formula  symmetry  case  method  remark  result  expt.
Ac3B3N  #2  -  r2SCAN  -  calculated band gap 0.00 eV  -
WRu2Os  #59  -  RPBE  −0.80 eV on another face  RPBE-calculated oxygen adsorption energy ΔE_O* -0.57 eV  -
RaWS4  P4/nbm  -  r2SCAN  -  density 4.44 g/cm³; signed distance to the hull of all other phases (positive above) 55 meV/atom; atomisation energy per atom 4.75 eV atom⁻¹  -
Ti2Ir3Zn (001)  #12  -  PBEsol  -  surface energy γ 2.57 J/m^2  -
Na2Tl5Ag3Mg2Hg2S14  #21  V_Ag^{×}, Ag-rich  r2SCAN  -  ΔEf 1.48 eV  -
TiTa4N5  #166  -  r2SCAN  -  volume per atom 10.5 Å^3/atom  -
NiAs-type VP  #194  -  r2SCAN  -  maximum magnetic moment on an individual atom 1.14 Bohr magnetons; magnetization 0.00 T; magnitude of the spin polarization at the Fermi level 0.00 %; energy of the lowest non-ferromagnetic order relative to the ferromagnetic state -61 meV per magnetic atom  -
MgSc2O4  #227  -  r²SCAN+rVV10  -  formation enthalpy -3.62 eV atom⁻¹  -
La8Sc3Al4HfO24  #83  V_O^{×}, O-rich  r2SCAN  -  ΔEf 6.60 eV  -
GdZr2N3  #164  -  r2SCAN  -  density 8.15 g/cm³; signed distance to the hull of all other phases (positive above) 10 meV/atom; atomisation energy per atom 6.87 eV atom⁻¹; N(EF) 0.26 per eV per atom  -
Ta2C  #186  -  r2SCAN  -  volume per atom 13.9 Å^3/atom  Ta2C (P-3m1): volume = 13.77 Å³/atom (293 K, diffraction)
Re5RuN2  Pmm2  -  r2SCAN  -  density 18.22 g/cm³; signed distance to the hull of all other phases (positive above) 23 meV/atom; atomisation energy per atom 6.77 eV atom⁻¹; N(EF) 0.43 per eV per atom  -
CsThAgPo3  #63  elements: metals  r²SCAN+rVV10  -  lowest antisite pair formation energy 2.21 eV  -
Lu6Os6Ga16Si  Fm-3m  interstitial He  r2SCAN  -  binding energy of a single interstitial He atom -0.39 eV; volume occupied by a single inserted He atom 7.6 Å³; change in the cell's net magnetic moment due to a single helium interstitial 0.00 Bohr magnetons  -
InSiTe3  #162  -  HSE06+D3  -  calculated band gap 0.79 eV  -
orthorhombic SiSe2  #72  -  HSE06  -  calculated direct gap Eg^dir 2.86 eV  -
KBiTe2  #227  -  a fit to the RPA's screening (on r²SCAN's bands)  -  inverse screening length 1.11 Å⁻¹  -
K15N16O16ClF32  P1  -  r²SCANh  -  volume per atom 15.9 Å^3/atom  -
LiNiN  #26  compare: mixture  RPBE  -  volume V from the Hammer–Hansen–Nørskov functional (RPBE) 13.81 Å^3/atom; energy of formation E_f at the RPBE level 0.004 eV atom⁻¹; maximum atomic moment m_max at the RPBE level 0.45 Bohr magnetons  -
CuSbAs2  #115  -  r²SCAN+rVV10  -  shear modulus of elasticity 28 GPa; Young's modulus E 74 GPa  -
MgTa2B6  #191  -  r2SCAN  -  volume per atom 9.3 Å^3/atom  -
ErCuO2  #166  -  r2SCAN  -  formation enthalpy -2.65 eV atom⁻¹  -
La8Bi7O28(AsO4)  #3  -  r2SCAN  -  bulk modulus B 118 GPa  -
Cs2Ba5S2  #164  -  r²SCAN+rVV10  -  total magnetic moment per atom 0.28 μ_B/atom  -
Ba2LaFe3O8  #123  -  r2SCAN  -  density 6.28 g/cm³; signed distance to the hull of all other phases (positive above) 1 meV/atom; atomisation energy per atom 5.71 eV atom⁻¹  -
La2RuIr5 (0001)  #164  -  r²SCAN+rVV10  -  surface energy γ 1.85 J/m^2  -
Ti17O32  #44  -  r2SCAN  -  density 3.97 g/cm³; signed distance to the hull of all other phases (positive above) 17 meV/atom; atomisation energy per atom 6.76 eV atom⁻¹; N(EF) 0.13 per eV per atom  -
Na3SeF  #221  -  r2SCAN  -  shear modulus of elasticity 27 GPa; Young's modulus E 66 GPa  -
W3SeF16  #2  -  r²SCAN+rVV10  -  formation enthalpy -2.73 eV atom⁻¹  -
BaC2  R-3m  -  the study of doping limits (r²SCAN, against HSE06's band edges)  -  E_CBM − E_pin for n-type doping -1.26 eV  -
Ag2CdSiSe3S  #8  -  HSE06+D3  -  total magnetic moment per atom 0.00 μ_B/atom  -
Sc3Rh2Au2 (001)  #139  slab: large  r2SCAN  -  adsorption energy E_ads of H at the r2SCAN level -0.05 eV  -